Crystal & Symmetry & System & measured & Functional & Remark & Result \\
\hline
AuHO & Aem2 & (100) biaxial strain, ε = -0.8% & - & PBE+D3(BJ) & doubtful & a 4.127 Å; unit-cell parameter b 6.457 Å; strain component in the direction normal to (100) 0.746 % \\
CuInAl$_{4}$S$_{8}$ & R3m & (11$\bar{2}$0) biaxial strain, ε = -1.5% & - & GGA-PBE & - & a 7.114 Å; c-axis lattice parameter 17.52 Å; mass density 3.477 g/cc; mean distance to the closest neighbouring atom 2.327 Å; smallest first-neighbour distance of aluminum 2.293 Å; longest Al bond length in the first coordination shell 2.562 Å \\
InAlO$_{3}$ & R3m & uniaxial strain ε = +0.8% along [0001] & - & GGA-PBE & - & a 3.269 Å; c-axis lattice parameter 18.30 Å; mass density 5.584 g/cc; mean distance to the closest neighbouring atom 1.961 Å; smallest first-neighbour distance of aluminum 1.888 Å; longest Al bond length in the first coordination shell 1.924 Å \\
GeBi2Ga2Te7 & P3m1 & - & - & r²SCAN+rVV10 & - & a 4.188 Å; mass density 6.960 g/cc; mean distance to the closest neighbouring atom 2.918 Å; smallest first-neighbour distance of bismuth 3.030 Å; longest Bi bond length in the first coordination shell 3.250 Å \\
SnSi$_{2}$O$_{6}$ & C2 & uniaxial strain ε = +1% along [100] & - & LDA & - & a 9.125 Å; unit-cell parameter b 4.755 Å; c-axis lattice parameter 5.589 Å; mass density 3.710 g/cc; mean distance to the closest neighbouring atom 1.654 Å; smallest first-neighbour distance of silicon 1.614 Å \\
Pb$_{6}$S$_{3}$SeTe$_{2}$ & P2/m & (001) biaxial strain, ε = +3% & - & GGA-PBE & - & a 7.874 Å; unit-cell parameter b 4.544 Å; c-axis lattice parameter 10.47 Å; mass density 7.419 g/cc; mean distance to the closest neighbouring atom 3.091 Å; smallest first-neighbour distance of sulfur 3.015 Å \\
β-FeP$_{4}$ & - & (001) biaxial strain, ε = -3% & FeP4 (C2/c): a = 5.054, b = 10.407, c = 11.069 Å (crystal structure determination, on the paper's own axes); unstrained FeP4 (monoclinic, P21/c): density 4.133 g/cm³ & GGA-PBEsol & - & a 4.863 Å; unit-cell parameter b 9.999 Å; c-axis lattice parameter 11.09 Å; mass density 4.427 g/cc; mean distance to the closest neighbouring atom 2.131 Å; smallest first-neighbour distance of iron 2.107 Å \\
TaVMoSi$_{6}$ & P2 & (001) biaxial strain, ε = +1.2% & - & GGA-PBE & - & a 4.733 Å; unit-cell parameter b 6.575 Å; c-axis lattice parameter 4.681 Å; mass density 6.529 g/cc; mean distance to the closest neighbouring atom 2.549 Å; smallest first-neighbour distance of silicon 2.528 Å \\
SrCu$_{2}$N$_{2}$ & P2/m & (010) biaxial strain, ε = +0.75% & - & GGA-PBEsol & - & a 4.087 Å; unit-cell parameter b 3.295 Å; c-axis lattice parameter 5.431 Å; mass density 5.830 g/cc; mean distance to the closest neighbouring atom 2.034 Å; smallest first-neighbour distance of nitrogen 1.842 Å \\
ZrWTe$_{8}$ & P422 & - & - & GGA-PBE & - & a 6.607 Å; c-axis lattice parameter 7.029 Å; mass density 7.012 g/cc; mean distance to the closest neighbouring atom 2.874 Å \\
AlAs & - & uniaxial strain ε = -1% along [111] & unstrained AlAs (sphalerite, F-43m): a = 5.662 Å (298 K); unstrained AlAs (zincblende, F-43m): density 3.7 g/cm³ (298 K) & GGA-PBE & - & a 5.721 Å; mass density 3.615 g/cc; mean distance to the closest neighbouring atom 2.469 Å; smallest first-neighbour distance of aluminum 2.469 Å; longest Al bond length in the first coordination shell 2.480 Å; mean transverse normal strain 0.202 % \\
HfTiO4 & Pnc2 & -1.2% biaxial strain in the (001) plane & unstrained HfTiO4 (Pbcn): density 7.21 g/cm³ & GGA-PBE & - & a 5.016 Å; unit-cell parameter b 4.731 Å; c-axis lattice parameter 5.810 Å; mass density 6.994 g/cc; mean distance to the closest neighbouring atom 1.917 Å; smallest first-neighbour distance of oxygen 1.855 Å \\
Ni$_{3}$Sn$_{4}$ & C2/m & (010) biaxial strain, ε = +0.8% & Ni3Sn4 (C2/m): a = 12.214, b = 4.06, c = 5.219 Å (diffraction, on the paper's own axes); unstrained Ni3Sn4 (C2/m): density 8.65 g/cm³ (298 K) & GGA-PBEsol & - & a 12.19 Å; unit-cell parameter b 4.001 Å; c-axis lattice parameter 5.221 Å; mass density 8.797 g/cc; mean distance to the closest neighbouring atom 2.572 Å; smallest first-neighbour distance of nickel 2.527 Å \\
Sr5V3Mn2O15 & P-3m1 & - & - & PBE+U & - & a 5.612 Å; c-axis lattice parameter 11.58 Å \\
TiNbN$_{2}$ & P4/mmm & (001) biaxial strain, ε = -1.5% & - & GGA-PBE & - & a 3.028 Å; c-axis lattice parameter 4.356 Å; mass density 7.018 g/cc; mean distance to the closest neighbouring atom 2.141 Å; smallest first-neighbour distance of titanium 2.141 Å; longest Ti bond length in the first coordination shell 2.178 Å \\
TaMoSe$_{2}$Te$_{2}$ & P$\bar{6}$m2 & (0001) biaxial strain, ε = +3.6% & - & rev-vdW-DF2 & - & a 3.587 Å; c-axis lattice parameter 13.30 Å; mass density 7.732 g/cc; mean distance to the closest neighbouring atom 2.700 Å; smallest first-neighbour distance of tantalum 2.790 Å; longest Ta bond length in the first coordination shell 2.790 Å \\
MnPdTe2 & P-3m1 & -1% uniaxial strain along [0001] & - & GGA-PBEsol & - & a 4.144 Å; c-axis lattice parameter 5.635 Å; mass density 8.252 g/cc; mean distance to the closest neighbouring atom 2.769 Å; smallest first-neighbour distance of manganese 2.762 Å; longest Mn bond length in the first coordination shell 2.818 Å \\
TaNb$_{5}$N$_{6}$ & C2/m & (001) biaxial strain, ε = +1% & - & GGA-PBEsol & - & a 16.22 Å; unit-cell parameter b 3.106 Å; c-axis lattice parameter 5.352 Å; mass density 9.476 g/cc; mean distance to the closest neighbouring atom 2.166 Å; smallest first-neighbour distance of nitrogen 2.098 Å \\
GaAl2N3 & Cm & -0.75% biaxial strain in the (010) plane & - & GGA-PBEsol & - & a 11.40 Å; unit-cell parameter b 3.152 Å; c-axis lattice parameter 7.364 Å; mass density 4.305 g/cc; mean distance to the closest neighbouring atom 1.893 Å; smallest first-neighbour distance of aluminum 1.882 Å \\
Ga5N2As3 & C2 & -3% biaxial strain in the (100) plane & - & GGA-PBEsol & - & a 11.31 Å; unit-cell parameter b 5.024 Å; c-axis lattice parameter 7.881 Å; mass density 5.990 g/cc; mean distance to the closest neighbouring atom 2.095 Å; smallest first-neighbour distance of nitrogen 1.953 Å \\
SnSSe & P$\bar{3}$m1 & - & a = 3.716 Å (CdI2 type (C6)) & PBE+D3(BJ) & - & a 3.754 Å; c-axis lattice parameter 11.81 Å; mass density 5.295 g/cc; mean distance to the closest neighbouring atom 2.642 Å \\
MgZnO$_{2}$ & Pmn2$_{1}$ & uniaxial strain ε = +3% along [010] & - & GGA-PBE & - & a 3.271 Å; unit-cell parameter b 5.721 Å; c-axis lattice parameter 5.517 Å; mass density 3.914 g/cc; mean distance to the closest neighbouring atom 1.973 Å; smallest first-neighbour distance of oxygen 1.972 Å \\
Pb2SeSO6 & #6 & -2% equibiaxial strain in (010) & - & GGA-PBEsol & - & a 4.411 Å; unit-cell parameter b 5.486 Å; c-axis lattice parameter 6.311 Å; mass density 7.045 g/cc; mean distance to the closest neighbouring atom 1.811 Å; smallest first-neighbour distance of lead 2.534 Å \\
Mg$_{10}$RhNi$_{3}$ & P6$_{3}$/mmc & - & - & GGA-PBE & - & a 8.418 Å; c-axis lattice parameter 8.205 Å \\
β-Mo$_{2}$N & - & - & a = 4.2, c = 8.01 Å (tetragonal), density 9.3 g/cm³ (β, tetragonal) & GGA-PBEsol & - & a 4.217 Å; c-axis lattice parameter 7.948 Å; mass density 9.675 g/cc; mean distance to the closest neighbouring atom 2.075 Å \\
Cs3ZnCl5 & I4/mcm & - & a = 9.242, c = 14.493 Å (292 K, diffraction) & GGA-PBEsol & - & a 9.131 Å; c-axis lattice parameter 14.35 Å; mass density 3.562 g/cc; mean distance to the closest neighbouring atom 2.783 Å; smallest first-neighbour distance of zinc 2.255 Å; longest Zn bond length in the first coordination shell 2.255 Å \\
Ba3C & P63/mcm & - & - & PBE+D3(BJ) & - & a 7.533 Å; c-axis lattice parameter 7.261 Å; mass density 3.946 g/cc; mean distance to the closest neighbouring atom 2.787 Å \\
Ti$_{4}$AlSi$_{3}$ & Pm & (010) biaxial strain, ε = -2.4% & - & r²SCAN & - & a 4.940 Å; unit-cell parameter b 3.723 Å; c-axis lattice parameter 6.442 Å; mass density 4.243 g/cc; mean distance to the closest neighbouring atom 2.485 Å; smallest first-neighbour distance of silicon 2.411 Å \\
Ba$_{2}$Mn$_{3}$As$_{2}$O$_{2}$ & I$\bar{4}$m2 & uniaxial strain ε = -2% along [110] & - & GGA-PBEsol & - & a 4.003 Å; c-axis lattice parameter 20.15 Å; mass density 6.391 g/cc; mean distance to the closest neighbouring atom 2.361 Å; smallest first-neighbour distance of barium 2.725 Å; longest Ba bond length in the first coordination shell 2.735 Å \\
TiCoSi & Pnma & - & a = 6.1 Å (powder, Guinier X-ray diffraction, on the paper's own axes) & GGA-PBEsol & - & a 6.056 Å; unit-cell parameter b 3.675 Å; c-axis lattice parameter 6.812 Å; mass density 5.910 g/cc; mean distance to the closest neighbouring atom 2.369 Å \\
RuCo3NiSi10 & Cm & at 4 GPa & - & r²SCAN & doubtful: the cells may differ in a second way, such as a distortion that only some of them made, so their differences needn't come from the stated change & a 12.35 Å; unit-cell parameter b 3.738 Å; c-axis lattice parameter 9.243 Å; mean distance to the closest neighbouring atom 2.272 Å; smallest first-neighbour distance of silicon 2.237 Å; longest Si bond length in the first coordination shell 3.316 Å \\
NiPdGeSi & Pm & (100) biaxial strain, ε = +2% & - & GGA-PBEsol & - & a 5.351 Å; unit-cell parameter b 3.521 Å; c-axis lattice parameter 6.034 Å; mass density 7.765 g/cc; mean distance to the closest neighbouring atom 2.385 Å; smallest first-neighbour distance of nickel 2.397 Å \\